BaIn4Ga3 [P4/mmm, no. 123]
functional: PBE
DOS within ~0.2 eV of E_F: 0.353 states/eV per atom

GaAlN2 [R3m, no. 160]
functional: PBE
remark: without LO-TO splitting
highest-frequency Γ mode without LO–TO splitting: 691 1/cm

TaNb4N5 [Cm, no. 8], -3% strain applied along the [001] axis
functional: rSCAN
DOS within ~0.2 eV of E_F: 0.081 states/eV per atom

Ca3Ti2SnO9 [Amm2, no. 38]
functional: MACE-MPA-0 (machine-learned potential)
heat of formation: -2.9 eV per atom

In2Al2GaP5 [C2, no. 5]
functional: PET-OMat-S (machine-learned potential)
V/N: 23 Å³ per atom

TlBiSe2 (thallium bismuth selenide) [R-3m, no. 166], +2% biaxial strain parallel to (0001), zero out-of-plane strain
functional: SevenNet-l3i5 (machine-learned potential)
elastic strain energy: 5.706 meV/atom
mean in-plane stress σ_∥ (positive = tensile): 1.433 GPa

GaAlP2 [P-4m2, no. 115], +1.6% strain applied along the [100] axis
functional: r2SCAN+D3(BJ)
V/N: 20 Å³ per atom

SnO2 (tin dioxide) [Fd-3m, no. 227]
functional: HSE06@PBE
theoretical E_gap: 3.5 eV
experimental value: SnO2 (P42/mnm): band gap = 3.7 eV (n-type)

Li2Sc2SiGe3O12 [P1, no. 1]
functional: PBE
V/N: 12 Å³ per atom

Bi3SbS3Te3 [R3m]
functional: SevenNet-0+D3(BJ) (machine-learned potential)
heat of formation: -0.3 eV per atom

Ga3Al2N5 [R3m, no. 160]
functional: HSE06
theoretical E_gap: 3.6 eV
experimental value: Al0.4Ga0.6N (alloy, wurtzite, P63mc): band gap = 4.22 eV (film, 295 K, optical transmission)

WSTe [R3m, no. 160]
functional: TASK
CBM effective mass: 0.45 mₑ

Al4PAs2Sb [Pmm2, no. 25], +1% strain applied along the [001] axis
functional: PBEsol
cell parameter a: 4.054 Å
b-axis length: 4.055 Å
c: 11.59 Å
density ρ: 3.578 g/cm³
avg. NN distance r_NN: 2.468 Å
minimum first-shell coordination distance d_min of Al: 2.414 Å

GeSi6C7 [R3m, no. 160]
functional: HSE06+D3(BJ)
theoretical direct band gap: 4.103 eV

ZrAl3-type Pd3In [I4/mmm, no. 139], initial space group I4/mmm, form 1
functional: PET-OMAD-S (machine-learned potential)
bulk modulus B: 161 GPa

Na3LiS4 [P-3m1, no. 164]
functional: vdW-DF-cx
remark: doubtful
direction-averaged hole mass m_h (harmonic mean): 1.215 mₑ